First-principles data

r²SCAN gives tetragonal NaCdOF (P4/mmm) a V/N of 12.7 A^3/atom.

HSE06 predicts that trigonal KNaZn2P2 (P-3m1) has a V/N of 22.4 A^3/atom.

PBE gives Cu2MnSiS4 (Pmn21) a V/N of 18.7 A^3/atom.

r2SCAN+rVV10 gives orthorhombic RhC4N3 (Fmmm) a V/N of 13.9 A^3/atom.

r²SCAN predicts that rhombohedral Yb3LuMg3Al (R-3m) has a V/N of 26.3 A^3/atom.

HSE06 gives SrMgO2 (P4/nmm) a V/N of 13.7 A^3/atom.

r2SCAN+U gives La4Co4O11 (P1) a V/N of 12.6 A^3/atom.

r2SCAN+rVV10 gives monoclinic Na2(N3)Br (P21/c) a V/N of 17.9 A^3/atom.

r²SCAN gives cubic BaZn8 (Fm-3m) a V/N of 18.7 A^3/atom.

r²SCAN predicts that NaCr2O4 (Cmcm) has a V/N of 9.6 A^3/atom.

r²SCAN predicts that orthorhombic LaIr4PbB4 (F222) has a V/N of 15.2 A^3/atom.

r²SCAN gives tetragonal La2Ir5PbB2 (P4/mbm) a V/N of 16.5 A^3/atom.

HSEsol gives TlCdF3 fluoroperovskite (Pm-3m) a V/N of 16.8 A^3/atom.

r²SCAN gives SrHfAs2 (R-3m) a V/N of 24.6 A^3/atom.

r²SCAN predicts that KCuF2 (I41/amd) has a V/N of 16.3 A^3/atom.

r2SCAN+rVV10 gives Ba2SrCl6 (Immm) a V/N of 30.8 A^3/atom.

r²SCAN gives orthorhombic Sr2Tl3Bi3 (Fmmm) a V/N of 32.1 A^3/atom.

PBE gives RbFe2S3 (Cmcm) a V/N of 24.1 A^3/atom. As measured, RbFe2S3 (Cmcm) has a volume of 23.52 Å³/atom (diffraction).

r2SCAN+rVV10 predicts that monoclinic Ag2HgSnS4 (P2/m) has a V/N of 19.7 A^3/atom.

r2SCAN+rVV10 predicts that orthorhombic CoCl2 (Imma) has a V/N of 20.4 A^3/atom. In the lab, CoCl2 (R-3m) shows a volume of 21.09 Å³/atom (diffraction).

r2SCAN+U+rVV10 predicts that rhombohedral K3MnThCl9 (R-3) has a V/N of 28.8 A^3/atom.

r²SCAN gives monoclinic Ca2Ti3O8 (C2/m) a V/N of 12.3 A^3/atom.

PBE predicts that orthorhombic WOs (Cmcm) has a V/N of 15.5 A^3/atom.

r2SCAN+rVV10 gives monoclinic SiIF5 (Cm) a V/N of 18.3 A^3/atom.

r2SCAN+rVV10 gives trigonal Ta3Se2 (P-3m1) a V/N of 20.3 A^3/atom.

r2SCAN+rVV10 gives cubic Na3TaS4 (P-43m) a V/N of 40.0 A^3/atom.

r²SCAN predicts that orthorhombic RbNa2BO3 (Pmmn) has a V/N of 13.6 A^3/atom. In experiments on it, the volume is 13.81 Å³/atom (diffraction).

r²SCAN predicts that trigonal LiMgAlH6 (P321) has a V/N of 8.8 A^3/atom.

r2SCAN+U gives monoclinic LiAgCrF6 (C2) a V/N of 11.9 A^3/atom.

PBE predicts that monoclinic BaNiMn2O6 (C2/m) has a V/N of 13.7 A^3/atom.

r²SCAN gives tetragonal BaPd(CN)4 (P4/mmm) a V/N of 21.5 A^3/atom.

HSE06 predicts that PbPdF6 (R-3) has a V/N of 16.3 A^3/atom.